First-principles data

[r²SCAN] tetragonal PbTiO3, -1.6% [110] uniaxial strain (remark: doubtful): average electron effective mass = 0.98 m₀
[PBEsol] Cr2VAs2I2 (#12), biaxial ε∥ = +2%, (001) plane: density of electronic states g(E) within roughly 0.2 eV on either side of the Fermi level = 0.403 states/eV per atom, spin polarization near EF = 75.58 %, largest local magnetic moment (spin contribution) = 2.974 Bohr magnetons, E_strain = 3.836 meV/atom, average in-plane stress (tensile positive) = 1.190 GPa
[PBEsol] Mo5B2Si (#140), under an applied pressure of 15 GPa: density of electronic states g(E) within roughly 0.4 eV on either side of the Fermi level = 0.584 states/eV per atom
[revPBE] SnBiSbTe4, freestanding sheet: electron affinity (EA) = 4.23 eV
[PBEsol] InVSe4 (#14), ferromagnetic configuration: volume = 21.0 A^3/atom
[MS2] PbZrBr6 (#149) (remark: doubtful: it includes the strain energy of another functional's geometry): ΔEf = -1.36 eV per atom
[LDA] RuAuAg2 (#25): density of electronic states g(E) within roughly 0.2 eV on either side of the Fermi level = 0.738 states/eV per atom, average Fermi velocity = 3.528 10⁵ m/s
[PBE+D3(BJ)] ordered WSe1.5Te0.5 (#164), 5% unlike-species pairs, P-3m1 ordering: ΔEf = -0.42 eV per atom
[PET-MAD-S 1.6 (machine-learned potential)] ordered Ti0.5Hf0.5O2 (#216), +1% (001) biaxial strain, out-of-plane dimension fixed: E_strain = 2.846 meV/atom, average in-plane stress (tensile positive) = 1.666 GPa
[PET-OMat-S (machine-learned potential)] ordered PbW0.5Mo0.5O4 (#82), biaxial ε∥ = +3%, (100) plane: volume = 16.1 A^3/atom
[PBEsol] orthorhombic NiGe (#62), -2.25% [100] uniaxial strain: volume = 13.1 A^3/atom [expt.: unstrained NiGe (Pnma): volume 13.40 Å³/atom (diffraction)]
[PBEsol0] Al2NP (R3m): calculated minimum direct band gap = 0.820 eV
[r2SCAN+rVV10] Ge2Sb4Se3Te5 (R3m): volume = 28.0 A^3/atom
[r2SCAN+rVV10] Au3CdNiSe4 (#215): density of electronic states g(E) within roughly 0.2 eV on either side of the Fermi level = 0.525 states/eV per atom, spin polarization near EF = 22.41 %, largest local magnetic moment (spin contribution) = 0.901 Bohr magnetons
[r²SCAN] PbCdSSe (#25), cell parameters taken from PbZnSSe: mh* (harmonic average over directions) = 0.600 m₀
[PET-OMAD-S (machine-learned potential)] GaIn2N3 (#164): stiffness matrix element C44 = 96.76 GPa, Hill-averaged Poisson ratio = 0.285, longitudinal wave speed cL in a polycrystal = 6.081 km s⁻¹, S-wave velocity of the polycrystalline material = 3.335 km s⁻¹, Debye temperature from elastic constants = 490.0 K
[MACE-MPA-0 (machine-learned potential)] ordered Ge0.25Si0.75O2 (#160): volume = 18.2 A^3/atom
[r²SCAN] HfZrGe2O8 (P2), +1% biaxial strain in the (100) plane, other dimensions held: E_strain = 2.774 meV/atom, average in-plane stress (tensile positive) = 4.017 GPa
[PBEsol] TaNb3N4 (R-3m): volume = 10.5 A^3/atom
[PET-OMAD-S (machine-learned potential)] GeI2 (#136): volume = 35.6 A^3/atom [expt.: GeI2 (P-6m2): volume 32.94 Å³/atom (diffraction)]
[PBEsol+SOC] KLaSn2O6 (#123), biaxial ε∥ = -1%, (110) plane: average electron effective mass = 0.22 m₀
[PW91] NiSi (#59), biaxial ε∥ = +1.2%, (001) plane: density of electronic states g(E) within roughly 0.2 eV on either side of the Fermi level = 0.294 states/eV per atom, average Fermi velocity = 5.688 10⁵ m/s, E_strain = 3.335 meV/atom, average in-plane stress (tensile positive) = 3.785 GPa
[PET-OMAD-S (machine-learned potential)] TiTaSiGe (#8), strained +5.4% in shear between [001] and [010]: E_strain = 7.422 meV/atom, τ = 2.853 GPa
[r²SCAN] Mg3PAs (#25): ΔEf = -0.73 eV per atom
[PBEsol] YScInN3 (P3m1): average electron effective mass = 0.47 m₀
[PBE] MnFe4Co3 (#35), biaxial ε∥ = +0.75%, (001) plane: net magnetization = 2.12 μ_B/atom
[LDA] ordered Ge0.875Sn0.125 (#146): calculated density = 6.063 g/cm^3, mean nearest-neighbor separation = 2.471 Å, unit-cell edge length a = 10.02 Å, c-axis lattice parameter = 5.927 Å, mean bond length between the Sn site and its 4 nearest neighbours = 2.651 Å
[RPBE] Hf2ZrVSe8 (P-3m1): net magnetization = 0.09 μ_B/atom
[PBE] SnBiSbS4, freestanding sheet: mean nearest-neighbor separation = 2.792 Å, separation of the outermost nuclei along the surface normal = 9.991 Å, unit-cell edge length a = 4.023 Å, mean distance between the S site and its first-shell neighbors = 2.862 Å
[PET-OMat-S (machine-learned potential)] SrFe4Sb12 (#204): volume = 22.9 A^3/atom
[PBEsol] TiSiO4 (#65): bulk modulus B0 = 256 GPa
[PBEsol] Ba2YNbO6 (#225), biaxial ε∥ = +1%, (111) plane (remark: without LO-TO splitting): top zone-centre optical mode = 792 cm⁻¹ [expt.: unstrained Ba2YNbO6 (Fm-3m): highest zone-centre phonon 806 cm⁻¹ (powder, Raman)]